DFT results

WS2 (P6_3/mmc), (0001) plane strained biaxially by +3.6%, remaining dimensions unchanged / PBE+D3(BJ) / ΔE vs. the undeformed cell 39.28 meV atom⁻¹ / mean in-plane stress σ∥ (positive = tensile) 9.582 GPa
hausmannite (Mn3O4) / DFT (PBEsol) (remark: not the ground state) / volume 11 Å³ per atom [measured: volume = 11.21 Å³/atom (diffraction)]
La2RuAlO6 (I4/m), +0.75% biaxial strain in the (001) plane / DFT (PBEsol) / out-of-plane strain normal to (001) -0.581 %
Ta2NbN3 (Cm), biaxially strained by -1.6% in the (001) plane / DFT (PBE) / maximum first-shell Ta–neighbour separation r_max 2.256 Å / out-of-plane strain normal to (001) 0.961 %
Fe3TeO6 (R3), +1.5% strain along [0001], no Poisson relaxation / SevenNet-0 (machine-learned potential) / ΔE vs. the undeformed cell 0.975 meV atom⁻¹ / applied uniaxial stress (σ > 0 for tension) 1.787 GPa
RuNbO4 (Cmmm), biaxially strained by +0.8% in the (100) plane / revPBE / D(E) averaged from about 0.2 eV below to about 0.2 eV above EF 0.641 states/eV per atom / spin polarisation in the vicinity of the Fermi level -16.60 % / largest on-site spin moment 0.217 μB
SiGe (Imm2), +1.6% uniaxial deformation along [100] / GFN1-xTB (tight binding) / volume 23 Å³ per atom
In2Ga3AsN4 (P1), +2.4% strain along [001], no Poisson relaxation / DFT (r2SCAN) / effective mass of electrons 0.06 m₀
LiPSe2 (Cc) / PET-OMat-S (machine-learned potential) / bulk modulus B 17 GPa
RuIn2 (Fddd) / SCAN / D(E) averaged from about 0.2 eV below to about 0.2 eV above EF 0.101 states/eV per atom
In2PBr (P-6m2) / DFT-LDA / computed bandgap energy 0.5 eV
AuCu (P6_3/mmc) / DFT (PBEsol) / mass per unit volume 12.94 g/cm3 / mean nearest-neighbor separation 2.564 Å / lattice parameter along the a axis 3.751 Å / cell parameter along the c axis 5.488 Å / average of the 6 shortest interatomic distances from the Cu site 2.564 Å [measured: AuCu (tetra-auricupride, P4/mmm): density = 15.03 g/cm³]